Calculated properties

We ran r2SCAN on MgV3O8 (space group P1) and found that its average volume per atom is 11.5 Å³/atom.
We ran r2SCAN on InS₄Sb (space group I4̄) and found that its average volume per atom is 28.9 Å³/atom.
We ran r2SCAN on AgRhS₂ (space group P2₁/m) and found that its average volume per atom is 19.3 Å³/atom.
We ran r2SCAN on N₂Sc₃Zn (space group P6₃/mmc) and found that its average volume per atom is 14.3 Å³/atom.
When GeSe (space group Cmcm) is calculated with r2SCAN+rVV10, the average volume per atom is 22.7 Å³/atom. As measured, GeSe (Pnma) has a volume of 22.57 Å³/atom (diffraction).
We ran r2SCAN+rVV10 on O₉Te₄ (space group R3̄) and found that its average volume per atom is 14.0 Å³/atom. As measured, it has a volume of 13.97 Å³/atom (diffraction).
We ran r2SCAN on KSbP2S6 (space group P21) and found that its average volume per atom is 25.7 Å³/atom. In experiments on it, the volume is 24.63 Å³/atom (293 K, diffraction).
When Ir₂Pt₄Si₅ (space group P2₁/m) is calculated with r2SCAN, the average volume per atom is 15.0 Å³/atom.
When Ti2CAs (space group P63/mmc) is calculated with r2SCAN, the average volume per atom is 13.3 Å³/atom.
When ErPdSb (space group F-43m) is calculated with r2SCAN+rVV10, the average volume per atom is 22.8 Å³/atom.
We ran r2SCAN+U+rVV10 on cupromolybdite (Cu₃Mo₂O₉) and found that its average volume per atom is 13.4 Å³/atom. Measurements on Cu3Mo2O9 (Pnma) find a volume of 13.74 Å³/atom (diffraction).
We ran r2SCAN on cubic MgO₂ and found that its average volume per atom is 9.4 Å³/atom.
We ran PBEsol on B₆Co₂₁Sn₂ (space group Fm3̄m) and found that its average volume per atom is 9.8 Å³/atom.
We ran r2SCAN+rVV10 on defect chalcopyrite CdGa2S4 (space group I-4) and found that its average volume per atom is 22.4 Å³/atom. Measurements on it find a volume of 22.37 Å³/atom (diffraction).
When MgPd4Au4 (space group I4/mmm) is calculated with r2SCAN, the average volume per atom is 16.1 Å³/atom.
We ran r2SCAN on CoP3 (space group Im-3) and found that its average volume per atom is 14.2 Å³/atom. Experiment gives it a volume of 14.33 Å³/atom (diffraction).